Calculated properties

Ni2PdAl (No. 123)
functional: SevenNet-0 (machine-learned potential)
bulk modulus: 158 GPa

TaNb3B4 (Pm-3m), -0.8% uniaxial strain along [110]
functional: HSE
volume: 12.0 Å³ per atom

chromium monoselenide (CrSe) (No. 194)
functional: PBEsol+DMFT
largest lasting moment of a d shell in the paramagnet: 3.779 μB
largest instantaneous moment of a d shell: 3.947 μB

NbCo4Ti5 (No. 123)
functional: GGA-PBEsol
energy of formation: -0.32 eV per atom

WNi4 (I4/m)
functional: GGA-PBEsol
density of states within about 0.2 eV of the Fermi level: 0.927 states/eV per atom
shear modulus (Hill average): 109.3 GPa
Young's modulus (Hill average): 288.4 GPa
elastic constant C11: 376.1 GPa
elastic constant C12: 195.3 GPa
elastic constant C13: 223.5 GPa
lab value: WNi4 (alloy, Fm-3m): Young's modulus 253 GPa (film, nanoindentation)

MoMnAs (P4/nmm), -1.5% uniaxial strain along [100]
functional: GGA-PBEsol
net moment: 0.00 μB per atom

alpha-TeO2 (P41212)
functional: LAK
onset of strong absorption (10 per μm): 3.932 eV
reflectance at 589 nm: 15.63 %
refractive index at 589 nm: 2.308
extinction coefficient at 589 nm: 0.000
refractive index at 193 nm: 1.952
extinction coefficient at 193 nm: 1.421
lab value: refractive index 2.26 (at 633 nm)

In5N2Sb3 (No. 44), +0.8% uniaxial strain along [010]
functional: DFT-LDA
computed band gap: 0.00 eV

W2N3I3 (No. 6)
functional: MACE-MPA-0 (machine-learned potential)
remark: doubtful: it includes the strain energy of another functional's geometry
energy of formation: -0.12 eV per atom

Ag2CuAsTe4 (No. 82), on the lattice of Ag2CuPTe4
functional: r²SCAN
density of states within about 0.2 eV of the Fermi level: 0.186 states/eV per atom

Sc3Au2Al2Zn2 (No. 8)
functional: GGA-PBEsol
bulk modulus: 101 GPa

ZnSbAs (No. 156)
functional: GGA-PBEsol
remark: doubtful
mean Fermi velocity: 9.346 10⁵ m/s